Within rSCAN, LaSnN2I (P2_1/m) (under an applied pressure of 2 GPa) is found to have a theoretical band gap of 1.3 eV.

Within r²SCAN+rVV10, SnO (Pmn2_1) (under biaxial strain of +2% in the (001) plane, other dimensions fixed) is found to have an E(ε) − E(0) of 3.350 meV/atom and a mean in-plane normal stress in the tension-positive convention of 1.340 GPa.

SrRhSn (P4/nmm) (+3% uniaxial strain along [110], other dimensions held) was studied in PBEsol, where its lowest zone-center optical phonon frequency (negative if imaginary) equals 71.27 1/cm.

Within PET-MAD-S 1.6 (machine-learned potential), Hf4CN2 (I-4m2) is found to have a formation enthalpy of -1.5 eV per atom.

Cs2AgAuTiS4 (C222) (under an applied pressure of 2 GPa) was studied in HISS+SOC, where its average volume per atom equals 26 Å^3/atom.

Within r2SCAN, Al7PSb6 (I-4m2) is found to have a formation enthalpy of -0.3 eV per atom.

GaB3N3As (P3m1) was studied in r2SCAN, where its formation enthalpy equals -0.2 eV per atom.

Na2Hf2O5 (C2/m) was studied in BEEF-vdW (remark: doubtful: it includes the strain energy of another functional's geometry), where its formation enthalpy equals -2.9 eV per atom.

Within HSE06, InGa3P3Sb (R3m) is found to have a theoretical direct band gap of 0.332 eV and a hole eff. mass (directional harmonic avg.) of 0.171 mₑ.

Within r2SCAN, RuAsP (Pmn21) (+3% biaxial strain in the (001) plane) is found to have a d_max from Ru to its first coordination shell of 2.554 Å and a strain component in the direction normal to (001) of -0.949 %.

Within PBEsol+SOC, LiIrS2 (P3m1) is found to have a theoretical band gap of 1.1 eV.

CuAuTe2 (P3m1) was studied in PBEsol, where its θ_D from elastic constants equals 116.9 K.

Within r2SCAN, HfZr2VN4 (P3m1) is found to have a room-temperature resistivity of 101 μΩ-cm.

Ca2PtZn (Amm2) was studied in PET-OMAD-S (machine-learned potential), where its lowest zone-center optical phonon frequency (negative if imaginary) equals 92.68 1/cm.

Within PET-OMat-S (machine-learned potential), Ag4IClBr2 (I-4) (remark: without LO-TO splitting) is found to have a highest phonon wavenumber at q = 0 (without LO–TO splitting) of 157 1/cm.

dehydroxylated pyrophyllite (Al2Si4O11) (+0.75% biaxial strain parallel to (001)) was studied in SevenNet-0+D3(BJ) (machine-learned potential), where its average volume per atom equals 13 Å^3/atom. When unstrained Al2Si4O11 (P-1) is measured, the volume is 13.06 Å³/atom (diffraction).

orthorhombic NiGe (Pnma) was studied in rev-vdW-DF2, where its average volume per atom equals 14 Å^3/atom. Measurements on it find a volume of 13.40 Å³/atom (diffraction).

CaCd2As2 (P-3m1) was studied in HSE06, where its theoretical band gap equals 1.1 eV.

Within r²SCAN-L, Ti2WIn (P4/mmm) is found to have a density of states N(E) averaged over approximately E_F ± 0.2 eV of 0.635 states/eV per atom and a ⟨v_F⟩ of 3.370 10⁵ m/s.

Within HSE06, ScAg2Si2 (I4/mmm) is found to have a bulk elastic modulus of 108 GPa.

Ti4Mo (I4/m) was studied in PET-OMAD-S (machine-learned potential), where its average volume per atom equals 16 Å^3/atom.

Within r2SCAN, Mg3Hf2TiIr3Al3 (Imm2) (under biaxial strain of +1.5% in the (001) plane, other dimensions fixed) is found to have a static relative permittivity of 38.

Within r2SCAN, In2PAs (P3m1) (-2.4% biaxial strain parallel to (0001)) is found to have a lattice parameter a of 4.137 Å, a lattice parameter c of 14.12 Å, a density ρ of 5.326 g cm⁻³, an average nearest-neighbor distance ⟨d_NN⟩ of 2.561 Å, a shortest center-to-vertex distance in the P coordination polyhedron of 2.544 Å and a d_max from P to its first coordination shell of 2.561 Å.

Within HSE06, Ca2SnGeTe4 (P2/m) is found to have an average volume per atom of 31 Å^3/atom.

TaSi (Pnma) (-0.5% [001] uniaxial strain) was studied in r2SCAN, where its density of states N(E) averaged over approximately E_F ± 0.2 eV equals 0.467 states/eV per atom, its E(ε) − E(0) equals 0.424 meV/atom and its uniaxial stress σ (positive in tension) equals -1.810 GPa.

MnGa2S2Se2 (P1) was studied in r2SCAN, where its net magnetic moment μ equals 0.7 Bohr magnetons per atom.

Within r2SCAN, VSiSb (P4/nmm) is found to have a density ρ of 6.809 g cm⁻³, an average nearest-neighbor distance ⟨d_NN⟩ of 2.598 Å, a lattice parameter a of 3.542 Å, a lattice parameter c of 7.805 Å and an average of the 9 shortest interatomic distances from the V site of 2.687 Å.

MoVS4 (P-6m2) was studied in rMS-RPBEl (remark: doubtful: it includes the strain energy of another functional's geometry), where its formation enthalpy equals -0.8 eV per atom.

Within PBEsol, HfRh2Ni (P4/mmm) is found to have a density of states N(E) averaged over approximately E_F ± 0.2 eV of 1.010 states/eV per atom and a ⟨v_F⟩ of 3.178 10⁵ m/s.

Within r2SCAN, Ti2GaN MAX phase is found to have an average volume per atom of 13 Å^3/atom.

BaCuSn (P4/nmm) (at the lattice parameters of CaCuSn) was studied in LDA (remark: doubtful), where its density of states N(E) averaged over approximately E_F ± 0.2 eV equals 0.463 states/eV per atom.

GdSiO (C2/m) (+1% [11-20] uniaxial strain) was studied in r2SCAN, where its highest phonon frequency at q = 0 for the cell used in the calculation equals 496.1 1/cm, its largest local magnetic moment (spin contribution) equals 6.906 Bohr magnetons, its E(ε) − E(0) equals 0.922 meV/atom and its uniaxial stress σ (positive in tension) equals 1.658 GPa.